First-principles data

Calculations on KU2(PO4)3 in R-3c with r2SCAN+U yield a shear modulus of 28.5 GPa, a Young's modulus E of 76.2 GPa, a Poisson ratio (ν) of 0.34, a calculated density of 4.36 g cm⁻³, a hydrostatic bulk modulus of 77.4 GPa and a universal anisotropy index A^U of 0.28. With r2SCAN+rVV10, we obtain for the Ba-Ca-Bi compound Ba₂CaBi₂ in Cmc2₁ a shear modulus of 13.4 GPa, a Young's modulus E of 34.3 GPa, a Poisson ratio (ν) of 0.28, a calculated density of 5.61 g cm⁻³, a hydrostatic bulk modulus of 24.4 GPa and a universal anisotropy index A^U of 1.2. Calculations on the Rh-Ir-Pt compound Rh₆IrPt in P4/mmm with r2SCAN meta-GGA yield a shear modulus of 163 GPa, a Young's modulus E of 413 GPa, a Poisson ratio (ν) of 0.27, a calculated density of 14.9 g cm⁻³, a hydrostatic bulk modulus of 293 GPa and a universal anisotropy index A^U of 0.24. Calculations on the Ti-Nb-Mo compound TiNb₂Mo₆ in P1̄ with r2SCAN meta-GGA yield a shear modulus of 86.3 GPa, a Young's modulus E of 230 GPa, a Poisson ratio (ν) of 0.33, a calculated density of 9.27 g cm⁻³, a hydrostatic bulk modulus of 229 GPa and a universal anisotropy index A^U of 0.51. Calculations on barium yttrium indium oxide (Ba₂YInO₅) in Cmc2₁ with r2SCAN meta-GGA yield a shear modulus of 41.1 GPa, a Young's modulus E of 107 GPa, a Poisson ratio (ν) of 0.30, a calculated density of 6.19 g cm⁻³, a hydrostatic bulk modulus of 79.3 GPa and a universal anisotropy index A^U of 1.0. With r2SCAN meta-GGA, we obtain for TiCuAl in Cmcm a shear modulus of 67.9 GPa, a Young's modulus E of 174 GPa, a Poisson ratio (ν) of 0.28, a calculated density of 5.35 g cm⁻³, a hydrostatic bulk modulus of 135 GPa and a universal anisotropy index A^U of 1.4. With r2SCAN meta-GGA, we obtain for Sc₆As₅S in C2/m a shear modulus of 65.1 GPa, a Young's modulus E of 159 GPa, a Poisson ratio (ν) of 0.22, a calculated density of 4.67 g cm⁻³, a hydrostatic bulk modulus of 93.9 GPa and a universal anisotropy index A^U of 0.29. Calculations on cesium antimony bromide in P3̄m1 with r2SCAN+rVV10 yield a shear modulus of 8.5 GPa, a Young's modulus E of 21.6 GPa, a Poisson ratio (ν) of 0.27, a calculated density of 4.41 g cm⁻³, a hydrostatic bulk modulus of 15.7 GPa and a universal anisotropy index A^U of 0.08. In experiments on Cs3Sb2Br9 (P-3m1), the bulk modulus is 13.1 GPa (trigonal layered halide perovskite, powder, high-pressure synchrotron XRD).